Calculated properties

crystal, space group, system, method, remark, result, observed
KCaBi, "Pnma, #62", -, r2SCAN with spin-orbit coupling, -, r2SCAN spin splitting at the valence band maximum 0.000 meV; r2SCAN Rashba coefficient α_R at the valence band maximum 0.00 eV Å; spin splitting at the bottom of the conduction band with the r2SCAN meta-GGA 0.000 meV; Rashba coupling strength α_R at the bottom of the conduction band in r2SCAN 0.00 eV Å; valley splitting energy at the top of the valence band with the r2SCAN meta-GGA 0.000 meV, -
LaOsAl₄Si₂, "P4/mmm, #123", -, GGA-PBE, -, formation energy per atom -0.49 eV/atom, -
EuHfO3, R-3c, -, r²SCAN, -, total magnetic moment per atom 1.40 Bohr magnetons per atom, -
Pb2SnF6, P21, -, GGA-PBEsol, -, density ρ 7.04 g/cm3, -
NiFeF₆, "P4/mmm, #123", -, r2SCAN+U, -, V/N 13.6 Å³ per atom, -
Bi2Mn3Se6, C222, -, r2SCAN+rVV10, -, V/N 27.0 Å³ per atom, -
BaPdH₃, "Pm3̄m, #221", -, r²SCAN, -, density ρ 6.54 g/cm3; E_compound − E_competing phases 21 meV/atom; E_coh 3.17 eV/atom; total DOS at the Fermi energy 0.15 per eV per atom, -
BaAl₂S₄ (barium thioaluminate), "Cccm, #66", -, GGA-PBE, -, total magnetic moment per atom 0.00 Bohr magnetons per atom, -
CoF₃ (cobalt trifluoride), "C2/c, #15", transition: Néel, PBE force theorem, -, force-theorem Weiss temperature 35 K; width of the magnon spectrum from force-theorem calculations 54 meV; force-theorem magnon velocity 14.9 km/s, -
Mn₄FeCoAl₂, "P4̄m2, #115", -, r2SCAN+rVV10, -, total magnetic moment per atom 0.23 Bohr magnetons per atom, -
Hg₂B₂O₅, "P1̄, #2", -, r²SCAN, -, K_0 36 GPa, -
Tl₂Hg₃Te₄, "C2/c, #15", -, r2SCAN+rVV10, -, shear modulus 13 GPa; elastic modulus (E) 32 GPa, -
Mo₃Mn₄Al, "R3̄m, #166", -, r²SCAN, -, density ρ 7.72 g/cm3; E_compound − E_competing phases 155 meV/atom; E_coh 4.15 eV/atom; total DOS at the Fermi energy 0.71 per eV per atom, -
CoGeF8, P-1, element: Li, r2SCAN+U, -, average binding energy E_b of Li in the voids of the host lattice 6.90 eV/atom; average lithium insertion voltage 6.90 V; relative volume change on filling with lithium 8.5 %; moles of Li atoms taken up per mole of host formula units 1; energy of the Li-filled structure relative to competing phases 17 meV/atom, -
Ta₂NbBr₇, "I4/mmm, #139", -, HSE, -, calculated band gap 0.94 eV, -
NaLiS, P4/nmm, -, GGA-PBEsol, -, "degree of compensation of positive thermal expansion by NTE modes at T = 300 K, calculated with PBEsol 0.0 %", -
monticellite (calcium magnesium orthosilicate), "Pnma, #62", -, HSE, -, formation energy per atom -3.07 eV/atom, "formation enthalpy -540.6 kcal/mol, or -3.349 eV/atom (monticellite, 298 K)"
Sr₂Fe₂O₅, "I4̄2m, #121", -, r2SCAN+U, -, density ρ 4.86 g/cm3; E_compound − E_competing phases 87 meV/atom, -
Na₃Ni₁₁Co₃O₂₈, "P1, #1", -, r2SCAN+rVV10, the magnetic order is undecided, largest site-resolved magnetic moment 0.12 μB; magnetisation μ_0M 0.01 T; absolute DOS spin polarization at E_F 9 %, -
A-type lanthanum oxide, -, -, r²SCAN, -, shear modulus 43 GPa; elastic modulus (E) 115 GPa, -
Na₂ZnGeO₄, "Pc, #7", -, GGA-PBE, -, calculated smallest direct gap 2.77 eV, -
Ca₂CuO₃ (dicalcium cuprate), "I4̄m2, #119", -, "a learned potential, which relaxed it where DFT didn't", -, "V (MLIP-relaxed) 14.02 Å³ per atom; formation energy ΔE_f predicted by a machine-learned interatomic potential (MLIP) for its own relaxed structure -2.314 eV/atom; E_hull (ML potential only, no DFT relaxation) 141 meV/atom", -
URuGa5, P4/mmm, -, r²SCAN, -, largest site-resolved magnetic moment 2.23 μB; magnetisation μ_0M 0.00 T; absolute DOS spin polarization at E_F 0.0 %; FM stabilisation energy against the most favourable competing order -156 meV per magnetic atom, -
K₂ZnF₄ (potassium tetrafluorozincate), "Fd3̄m, #227", compare: structure, GGA-PBEsol, -, V_PBEsol 17.33 Å³ per atom; energy of formation ΔE_f (GGA-PBEsol) -2.525 eV/atom, K2ZnF4 (I4/mmm): volume 15.42 Å³/atom (diffraction)
NbTcO₄, "P2₁, #4", -, r²SCAN, -, density ρ 6.26 g/cm3; E_compound − E_competing phases 0 meV/atom; E_coh 6.32 eV/atom, -
Sb2C6PF9, Pm, -, r2SCAN+rVV10, -, shear modulus 30 GPa; elastic modulus (E) 74 GPa, -
KPb₃Se₄, "Pm3̄m, #221", -, r²SCAN, -, density ρ 6.98 g/cm3; E_compound − E_competing phases 96 meV/atom; E_coh 3.12 eV/atom; total DOS at the Fermi energy 0.64 per eV per atom, -
Ce₂ThBr₁₀, "I4/mmm, #139", -, r2SCAN+U, -, formation energy per atom -2.08 eV/atom, -
La₂Fe₅Ge₂, "R3̄m, #166", -, r²SCAN, -, largest site-resolved magnetic moment 2.79 μB; magnetisation μ_0M 0.31 T; absolute DOS spin polarization at E_F 16 %; FM stabilisation energy against the most favourable competing order -32 meV per magnetic atom, -
K₁₃Fe₄O₁₇, "P1̄, #2", -, r2SCAN+U, the magnetic order is undecided, largest site-resolved magnetic moment 2.34 μB; magnetisation μ_0M 0.21 T; FM stabilisation energy against the most favourable competing order 1 meV per magnetic atom, -
LuOF, Pnma, -, HSE, -, calculated band gap 7.38 eV, -
TlGaSe₂ (thallium gallium diselenide), "I4/mcm, #140", -, HSE, -, calculated band gap 1.03 eV, "TlGaSe2 (monoclinic, C2/c): band gap 1.95 eV (indirect)"